Calculated properties

MoZn4In8Sn3Sb15Te in Pm, #6, (1 1 2) face by r²SCAN+rVV10 → specific surface energy 0.60 J m⁻²
GdCuMg7Hg23Te32 in Cm, #8 by r²SCAN+rVV10 → D_calc 6.87 g/cm3, energy above the convex hull of competing phases 32 meV atom⁻¹, E_coh 2.22 eV atom⁻¹
Sn12Ge4Si in Fd-3m, #227, (1 1 1) face by r2SCAN meta-GGA → E_vac − E_VBM 4.68 eV
Ni2CuGa in P-3m1, (0001) surface, slab: large by r2SCAN meta-GGA → meta-GGA (r2SCAN) adsorption energy for *H -0.58 eV
Zr32N43 in P-1, #2 by r2SCAN meta-GGA → V/N 13.6 Å³ per atom
CsNb12C6O6 in P-31m by r2SCAN meta-GGA → calculated band gap Eg 0.00 eV
Cd11Si4O18F2 in P4mm, #99 by HSE06 hybrid DFT → V/N 13.3 Å³ per atom
Zn2PdO3 in P4_2/mmc, #131 by HSE06 hybrid DFT → calculated lowest direct bandgap 2.44 eV, calculated band gap including spin-orbit coupling 1.90 eV, D_calc 6.51 g/cm3, energy above the convex hull of competing phases 33 meV atom⁻¹
Fe8GaGe2 in Immm, #71 by r2SCAN meta-GGA → formation energy from the elements 0.01 eV atom⁻¹
KNiPtGe2 in F222, (001) surface, slab: large by r2SCAN meta-GGA → meta-GGA (r2SCAN) adsorption energy for *H 0.11 eV, r2SCAN-calculated adsorption energy E_ads for CO -0.69 eV, E_ads(H) − E_ads(CO) (r²SCAN) 0.80 eV
Mg5PtV12O36 in C2/m, #12 by HSE06 hybrid DFT → calculated band gap Eg 1.35 eV
CuBe2GaTe4 in I-42m, #121 by an optimally tuned hybrid (PBE-based) → SR exact-exchange weight from optimal tuning 30.6 %, position variance ⟨r²⟩ − ⟨r⟩² of the tuning Wannier function 6.51 Å²
BaSrTi2O6 in Fm-3m by r2SCAN meta-GGA → calculated lowest direct bandgap 2.21 eV; vs expt.: BaSrTi2O6 (alloy, Pm-3m): smallest direct gap 3.96 eV (film, optical transmittance)
ordered Cu2Te2.5Se0.5 in Pmmn, #59 by r2SCAN meta-GGA → formation energy from the elements -0.01 eV atom⁻¹
InSn2(PO4)2F5 in P2_1/c, #14 by r2SCAN meta-GGA → D_calc 4.03 g/cm3, energy above the convex hull of competing phases 17 meV atom⁻¹, E_coh 4.77 eV atom⁻¹
kesterite Cu2ZnSnSe4 in I-4, #82 by r2SCAN meta-GGA → calculated band gap Eg 0.07 eV; vs expt.: band gap 1.05 eV (single crystal, electrolyte electroreflectance)
CaCu11 in I4_1/amd, #141 by r2SCAN meta-GGA → calculated band gap Eg 0.00 eV
MgBe4TeSe4 in P2_1, #4 by r²SCAN+rVV10 → formation energy from the elements -0.91 eV atom⁻¹
Zn4GaAl5Se12 in P1, (1-10) surface by r2SCAN meta-GGA → specific surface energy 0.44 J m⁻²
LaO(O2) in P-4m2, #115 by r2SCAN meta-GGA → D_calc 5.43 g/cm3, E_coh 5.36 eV atom⁻¹
Y2Nb2O7 in I4_1md, #109 by r2SCAN meta-GGA → compression modulus 184 GPa
K2CdThS4 in P2/m, #10 by r2SCAN meta-GGA → V/N 26.6 Å³ per atom
IrTa7Nb7ReO40 in P1, #1, (1 0 0) face by r2SCAN meta-GGA → specific surface energy 0.74 J m⁻²
La8Ru3Si12 in P-6m2, #187 by r2SCAN meta-GGA → D_calc 5.61 g/cm3, energy above the convex hull of competing phases 44 meV atom⁻¹, E_coh 5.42 eV atom⁻¹, DOS at the Fermi level 0.42 per eV per atom
SrIrAs in P2_13, #198, elements: metals by r2SCAN meta-GGA → formation energy E_f of the most favorable swap defect between two different elements 2.25 eV
Li2PbZnS4 in I-4, #82, (1 0 2) face by r²SCAN+rVV10 (remark: a learned potential puts a cut that couldn't be used 0.09 J/m² lower) → semilocal ionization energy 6.49 eV, χ (semilocal DFT) 4.99 eV
CaAlSiBO6 in C2, (11-1) surface by r2SCAN meta-GGA → specific surface energy 1.22 J m⁻²
Lu2ZnSe4 in Fd-3m, #227 by HSE06 hybrid DFT → calculated band gap Eg 1.11 eV
Mn3GaGe4 in P-4n2 by r2SCAN meta-GGA → shear elastic modulus 47 GPa, E-modulus 116 GPa
SiB4CP4 in Cm, #8, (1 0 -1) face by r²SCAN+rVV10 (remark: may be polar) → specific surface energy 2.60 J m⁻²
LiTiPt2 in Fm-3m, #225, (3 3 1) face by GGA-PBEsol → specific surface energy 1.65 J m⁻²
NaCa5Nb6O19 in P2_1, #4 by r2SCAN meta-GGA (remark: with most of the surface rearranged) → elongation of the Wulff polyhedron 1.02, flatness of the minimum-surface-energy crystal shape 1.61, proportion of the equilibrium particle surface occupied by the dominant facet type 44 %, surface energy weighted by Wulff facet area fractions 0.97 J m⁻², formation energy of a 5 nm nanoparticle -2.960 eV atom⁻¹, Wadell sphericity of the Wulff polyhedron 0.85